Al1 Ga1 In4 Se3 Te3, 2D sheet, in-plane ε_xx = ε_yy = +1.5% by PBEsol → calculated band gap E_g 1.4 eV
CSi7 (space group I-42m) by GFN1-xTB (tight binding) → calculated band gap E_g 0.6 eV
As2 B1 In2 Sb1 (space group Imm2), biaxially strained by -2.25% in the (001) plane by GLLB-SC → calculated band gap E_g 0.4 eV
germanium(II) telluride, 2D sheet by HSE06@PBE → calculated band gap E_g 1.2 eV
rutile VO2 (space group P42/mnm), +2.4% biaxial strain in the (001) plane, other dimensions held by revTPSS → calculated band gap E_g 0.0 eV; vs observed: unstrained VO2 (monoclinic): band gap = 0.7 eV (semiconducting phase below 68 C)
barium zinc oxysulfide (space group Cmcm), biaxially strained by +3.6% in the (100) plane by PBE0@PBE → calculated band gap E_g 4.4 eV; vs observed: unstrained BaZnOS (Cmcm): band gap = 3.9 eV (powder, diffuse reflectance)
rock-salt caesium fluoride by HSE06@PBE → calculated band gap E_g 7.2 eV; vs observed: band gap = 9.8 eV (rock salt, mostly low-temperature values)
N3 Nb2 V1 (space group Immm), 4.5 GPa by r2SCAN → calculated band gap E_g 0.0 eV
Li4NCl (space group R-3m), -3% biaxial strain in the (0001) plane by HSE06@PBE → calculated band gap E_g 2.7 eV
Al1 B1 N2 (space group P3m1) by HSE06 → calculated band gap E_g 5.5 eV
B1 Ni6 Si2 (space group P-62m), under uniaxial strain of +0.8% in the [0001] direction by PBEsol → calculated band gap E_g 0.0 eV
ordered InTe0.5Se0.25S0.25 (space group P3m1), biaxially strained by +1.5% in the (0001) plane by r2SCAN → calculated band gap E_g 0.4 eV
Al2 Zn1 (space group P-3m1), biaxially strained by -2% in the (0001) plane by WC → calculated band gap E_g 0.0 eV
LiGaVS4 (space group Imma) by PBEsol → calculated band gap E_g 0.0 eV
θ-Al2O3 (space group C2/m), -1% uniaxial strain along [001] by HSE06@PBE → calculated band gap E_g 6.5 eV; vs observed: unstrained Al2O3 (θ, C2/m): band gap = 7.4 eV
I1 Mg1 P1 Zn1 (space group P3m1) by GW (G₀W₀@PBE) → calculated band gap E_g 1.9 eV
Ga4TeSeS2 (space group P3m1) by GW (G₀W₀@PBEsol) → calculated band gap E_g 1.0 eV
SnGe2N4 (space group Imma), +1.5% biaxial strain in the (001) plane, other dimensions held by HSE06@PBE → calculated band gap E_g 1.2 eV
C1 Ca1 Na4 S1 (space group P-6m2), under +3% shear between [11-20] and [0001] by PBEsol+D3 → calculated band gap E_g 0.0 eV
ordered NbS1.5Se0.5 (space group P-6m2), ordered P-6m2 structure with 15% unlike-atom pairs by r2SCAN → calculated band gap E_g 0.0 eV
ordered AlTe0.5Se0.25S0.25 (space group P3m1), 8 GPa by GW (G₀W₀@PBEsol) → calculated band gap E_g 1.0 eV
Co2 Mn1 Pd1 (space group P4mm) by PBE → calculated band gap E_g 0.0 eV
C1 N4 Nb3 Ti2 (space group Immm), +2.4% biaxial strain in (010), no Poisson relaxation by optB88-vdW → calculated band gap E_g 0.0 eV
O3-sodium cobalt oxide (space group R-3m) by LDA+U → calculated band gap E_g 2.5 eV
LuAlO3 (space group P63/mmc) by PBE+D3(BJ) → calculated band gap E_g 3.5 eV
ordered In0.5Ga0.25Al0.25P0.5As0.5 (space group Pm), ordered Pm structure with 46% unlike-atom pairs by HSE06@PBE → calculated band gap E_g 1.0 eV
Al4PAs2Sb (space group Pmm2) by HSE06@PBE → calculated band gap E_g 1.6 eV
O2 Sn1 Zn1 (space group P4mm) by HSE06@PBE → calculated band gap E_g 2.2 eV
W2SSe3 (space group C2/m), +3% shear strain between [010] and [100] by rev-vdW-DF2 → calculated band gap E_g 0.9 eV
CrB-type HfAl, 10 GPa by WC → calculated band gap E_g 0.0 eV
hexagonal trisodium antimonide (space group P63/mmc), 4 GPa by GLLB-SC → calculated band gap E_g 2.4 eV; vs observed: Na3Sb (hexagonal, P63/mmc): band gap = 1.1 eV (n-type photocathode)
K1 La1 O6 Sn2 (space group I-42m) by PBEsol → calculated band gap E_g 1.7 eV